With GGA-PBE, we obtain for ScGaO3 (Cm) (-2.4% biaxial strain in the (010) plane) an electron band mass of 0.39 m₀.

With GGA-PBE, we obtain for O3-potassium chromium disulfide (spins alternating (10-11) planes) a volume per atom of 20.5 Å³/atom. In the lab, KCrS2 (R-3m) shows a volume of 19.99 Å³/atom (diffraction).

With Stillinger-Weber (force field), we obtain for cadmium sulfide (CdS) (P6₃mc) a volume per atom of 24.8 Å³/atom. In experiments on CdS (F-43m), the volume is 24.81 Å³/atom (diffraction).

Calculations on hafnium germanate (HfGeO₄) (Cmmm) with MACE-MPA-0+D3(BJ) (machine-learned potential) yield an enthalpy of formation of -2.75 eV/atom.

With GGA-PBE, we obtain for BC2P (P2221) a volume per atom of 8.3 Å³/atom.

Calculations on AuScTe₂ (R3m) with PET-OMat-S (machine-learned potential) yield a frequency of the lowest Γ-point optical mode (negative values denote imaginary frequencies) of 19.23 cm^-1.

With LDA, we obtain for NbSTe (P-3m1) (remark: doubtful) a mean density of states in a window of roughly ±0.4 eV centred on E_F of 0.819 states/eV per atom.

With PET-OMAD-S (machine-learned potential), we obtain for LuScIn₂N₄ (Cm) an enthalpy of formation of -0.82 eV/atom.

With PET-MAD-S 1.6 (machine-learned potential), we obtain for sodium yttrium fluoride (NaYF₄) (R-3m) (+0.5% uniaxial strain along [0001]) a volume per atom of 13.9 Å³/atom.

Calculations on 1T-rhodium ditelluride with r2SCAN+rVV10 (remark: doubtful: it includes the strain energy of another functional's geometry) yield an enthalpy of formation of -0.44 eV/atom.

Calculations on ZrGeN₂ (P4/mmm) with MACE-MPA-0 (machine-learned potential) yield a frequency of the lowest Γ-point optical mode (negative values denote imaginary frequencies) of -313.4 cm^-1.

Calculations on L12 TiCo₃ with GGA-PBEsol (remark: without LO-TO splitting) yield a highest phonon wavenumber at q = 0 (without LO–TO splitting) of 296 cm^-1.

With LDA, we obtain for tellurium-I (at 2 GPa) (remark: without LO-TO splitting) a highest phonon wavenumber at q = 0 (without LO–TO splitting) of 126 cm^-1. Experiment gives Te (trigonal, P3121) at ambient pressure a highest zone-centre phonon of 140 cm⁻¹ (300 K, Raman scattering).

Calculations on A15 Zr₃Au with r²SCAN yield a volume per atom of 20.9 Å³/atom. Experiment gives Zr3Au (Pm-3n) a volume of 20.64 Å³/atom (diffraction).

With rev-vdW-DF2, we obtain for SnPtSe₄ (P2/c) (-2.4% uniaxial strain along [010], other dimensions held) an average nearest-neighbor distance ⟨d_NN⟩ of 2.556 angstrom, a min. Sn–1NN distance of 2.696 angstrom and a distance from tin to the furthest atom in its first coordination sphere of 2.754 angstrom.

With GGA-PBEsol, we obtain for a sheet of GeBiSbS4 (+0.5% biaxial strain in its plane) (remark: doubtful) a VBM depth below vacuum of 5.79 eV.

With GGA-PBE, we obtain for In₄Al₂P₃As₃ (Pmm2) (-1% biaxial strain in the (001) plane) a volume per atom of 25.7 Å³/atom.

Calculations on MnFe₃PdNi₃ (P4mm) (+1% uniaxial strain along [110]) with optB88-vdW yield a mean density of states in a window of roughly ±0.2 eV centred on E_F of 0.779 states/eV per atom, a spin polarization near the Fermi level of -54.11 % and a maximum site-projected spin moment of 3.441 Bohr magnetons.

With PET-OMat-S (machine-learned potential), we obtain for iron(II) fluoride (FeF₂) (P4₂/mnm) a compression modulus of 93 GPa. Experiment gives it a bulk modulus of 100 GPa (rutile, single crystal, 298 K, isothermal, K' fixed at 4.65, X-ray diffraction compression).

Calculations on lanthanum yttrium oxide (LaYO₃) (P-3m1) with WC yield a calculated E_g^dir of 3.903 eV.

With MS2, we obtain for B2 nickel monoaluminide (Pm-3m) (-3% biaxial strain in the (110) plane, other dimensions held) a mean density of states in a window of roughly ±0.2 eV centred on E_F of 0.388 states/eV per atom, an avg. Fermi velocity v_F of 7.295 10⁵ m/s, an energy relative to the unstrained structure of 28.34 meV per atom and an average in-plane stress (σ_xx + σ_yy)/2 (tensile > 0) of -15.37 GPa.

With GGA-PBE, we obtain for zinc-blende ZnS (-1% uniaxial strain along [110]) an energy relative to the unstrained structure of 0.646 meV per atom and a uniaxial stress (+ tensile, − compressive) of -0.916 GPa.

With MACE-MPA-0+D3(BJ) (machine-learned potential), we obtain for SiGe3N4O2 (P1) (-0.8% uniaxial strain along [010]) a volume per atom of 13.3 Å³/atom.

Calculations on Hf₃CN₂ (P-3m1) with MACE-MPA-0 (machine-learned potential) yield an enthalpy of formation of -1.59 eV/atom.

Calculations on Ruddlesden–Popper potassium tetrafluoronickelate(II) with GGA-PBE (remark: not the ground state) yield a volume per atom of 15.7 Å³/atom. In the lab, it shows a volume of 14.99 Å³/atom (diffraction).

With LDA, we obtain for magnesium oxide (MgO) (-2.4% uniaxial strain along [111]) a volume per atom of 8.9 Å³/atom. Experimentally, unstrained MgO (Fm-3m) has a volume of 9.28 Å³/atom (77 K, diffraction).

With LDA, we obtain for Ga₂Al₃P₂As₃ (R3m) (+3% uniaxial strain along [1-100]) a calculated E_g^dir of 0.835 eV.

With rev-vdW-DF2, we obtain for tungsten mononitride (WN) (P-6m2) (on the lattice of TaN) (remark: without LO-TO splitting) a highest phonon wavenumber at q = 0 (without LO–TO splitting) of 423 cm^-1.

Calculations on V2MnNi (P4/mmm) with vdW-DF-cx yield a calculated bandgap of 0.00 eV.

Calculations on ordered V₃Ge₀.₅Si₀.₅ (Pm-3) (+0.5% uniaxial strain along [001]) with PET-OMat-S (machine-learned potential) yield an energy relative to the unstrained structure of 0.105 meV per atom and a uniaxial stress (+ tensile, − compressive) of 0.611 GPa.

With vdW-DF-C09, we obtain for Cs₂HgS (Fm-3m) a direction-averaged hole mass m_h (harmonic mean) of 1.039 m₀, a polycrystalline shear modulus in the Voigt-Reuss-Hill approximation of 9.83 GPa, an E_VRH of 26.14 GPa, an elastic stiffness coefficient c11 of 30.21 GPa and an elastic stiffness coefficient c12 of 23.35 GPa.

Calculations on Cd₂GeSiN₄ (Pc) (on the lattice of Cd2SnSiN4) with GGA-PBE yield an average nearest-neighbor distance ⟨d_NN⟩ of 1.970 angstrom and a mean bond length between the Ge site and its 4 nearest neighbours of 1.922 angstrom.